First-principles data

[DFT (PBEsol)] Pb3S2Te [C2/c], (010)-oriented surface, 13.0 Å thin film: ionization energy = 4.7 eV
[DFT (PBEsol)] NaLiTe [Pnma], (001)-oriented surface, 8.3 Å thin film: ionization energy = 4.0 eV
[hybrid DFT (HSE06)] MgCdZnSe3 [P3m1], (11-20)-oriented surface, 10.4 Å thin film: ionization energy = 6.4 eV
[rVV10] Sn3S4Se2 [R3], atomically thin sheet, N = 3 layers (remark: doubtful): ionization energy = 6.2 eV
[DFT (PBEsol)] CuIrS2 [R-3m], (11-20) surface, 14.3 Å film: ionization energy = 5.2 eV
[hybrid DFT (HSE06)] MgCd2Se3 [P-3m1], (10-10)-oriented surface, 6.8 Å thin film: ionization energy = 5.1 eV
[DFT (r2SCAN)] TiTaO4 [P2/c], (010)-oriented surface, 11.3 Å thin film: ionization energy = 4.2 eV
[hybrid DFT (HSE06)] CdZn4S2Se3 [Imm2], (100)-oriented surface, 7.9 Å thin film: ionization energy = 6.4 eV
[DFT (PBEsol)] MgPb2SSe2 [Imm2], (100)-oriented surface, 8.1 Å thin film: ionization energy = 4.7 eV
[r2SCAN+D4] Cs3Rb2AuBi2 [R-3m], (10-10)-oriented surface, 5.5 Å thin film: ionization energy = 1.7 eV
[DFT (r2SCAN)] Mg2Cd2STe3 [Cm], (010)-oriented surface, 8.9 Å thin film: ionization energy = 5.9 eV
[DFT (PBEsol)] RbTl2F7 [Cmmm], (100)-oriented surface, 6.9 Å thin film: ionization energy = 8.6 eV
[HISS] Pb4CdS3Se2 [R3m], (11-20)-oriented surface, 4.2 Å thin film: ionization energy = 5.7 eV
[r2SCAN+rVV10] CsIO3 [Pmn21], (110) surface, 15.0 Å film: ionization energy = 6.0 eV
[SOGGA] RbMoPO5Cl [P4/nmm], (100) surface, 9.7 Å film: ionization energy = 4.9 eV
[HISS] In3Ga2As4Sb [R3m], (11-20)-oriented surface, 6.4 Å thin film: ionization energy = 5.5 eV
[DFT (LDA)] Li2SeI6 [R-3], atomically thin sheet, N = 3 layers: ionization energy = 6.5 eV
[rMS-RPBEl] ZrSnS3Se [Pmn21], atomically thin sheet, N = 5 layers (remark: doubtful): ionization energy = 6.1 eV
[hybrid DFT (HSE06)] NaMn3O6 [C2/m], (010)-oriented surface, 12.6 Å thin film: ionization energy = 5.0 eV
[DFT (LDA)] GaAl2N2P [P3m1], (11-20) surface, 10.0 Å film: ionization energy = 4.7 eV
[r2SCAN+rVV10] KZnP [P63/mmc], (11-20)-oriented surface, 10.1 Å thin film: ionization energy = 4.1 eV
[hybrid DFT (HSE06)] CsTiSeS2 [P-1], (110) surface, 3.4 Å film (remark: doubtful: the k-mesh, or the interpolation on it, may be too coarse): ionization energy = 3.7 eV
[hybrid DFT (HSE06)] Sr2TiPtO6 [I4/m], (100)-oriented surface, 8.2 Å thin film: ionization energy = 6.3 eV
[hybrid DFT (HSE06)] Fe2GeO5 [Cmcm], (001) surface, 14.2 Å film: ionization energy = 7.9 eV
[HISS] Sb6SeTe8 [C2/m], atomically thin sheet, N = 2 layers: ionization energy = 5.1 eV
[PBEsol+D3(BJ)] Cs2Se [Fdd2], (010)-oriented surface, 14.4 Å thin film: ionization energy = 2.5 eV
[DFT (PBEsol)] Pb2Sn2SSe3 [P4mm], (110) surface, 9.0 Å film: ionization energy = 4.2 eV
[rVV10] SnCl2 [C2/m], sheet, 1 layer (remark: doubtful: the cells may differ in a second way, such as a distortion that only some of them made, so their differences needn't come from the stated change): ionization energy = 6.8 eV [experiment: SnCl2 (Pnma): ionisation energy = 6.6 eV (film, UPS)]
[HSE12s] V2AuS4 [Imm2], (110)-oriented surface, 12.3 Å thin film: ionization energy = 5.3 eV
[r2SCAN+D3(BJ)] CsRbAuCl [R3m], (11-20)-oriented surface, 12.0 Å thin film: ionization energy = 4.7 eV
[vdW-DF-C09] Ba2PI [R-3m], (11-20)-oriented surface, 4.7 Å thin film: ionization energy = 2.7 eV
[DFT (PBEsol)] Ba2CaSeO6 [Fm-3m], (110)-oriented surface, 8.7 Å thin film: ionization energy = 5.1 eV